Calculated properties

BEEF-vdW run on Gd2Si2O7 (space group P21/c) (remark: the magnetic order is undecided) finished: maximum local magnetic moment = 6.84 μB, saturation magnetic polarisation J_s = 0.00 T, energy of the lowest non-ferromagnetic order relative to the ferromagnetic state = -1 meV per magnetic atom
r2SCAN+rVV10 run on Pr4HgSe3 (space group No. 139) finished: formation energy from the elements = -1.8 eV/atom
r²SCAN run on Ag4Bi2O5 (space group No. 52) finished: incompressibility = 42 GPa
PBEsol run on Ca3HgN (space group No. 221) finished: formation energy from the elements = -0.7 eV/atom
r2SCAN+U run on Co8ScO4(PO4)3F4 (space group No. 1) finished: density ρ = 4.29 g/cm³, decomposition energy (negative if stable) = 139 meV/atom
r2SCAN+rVV10 run on anhydrite (anhydrous calcium sulfate) (space group No. 63) finished: volume = 12 Å³/atom [measured: volume = 12.73 Å³/atom (diffraction)]
RPBE run on CsCl-type FeCo, (110) face finished: RPBE-calculated oxygen adsorption energy ΔE_O* = -0.43 eV, RPBE-calculated carbon adsorption energy ΔE_C* = 1.70 eV, DFT-RPBE ΔΔE_ads(C − O) = 2.13 eV
r²SCAN run on PaAl4 (space group No. 74) finished: magnetic moment per atom = 0.0 Bohr magnetons per atom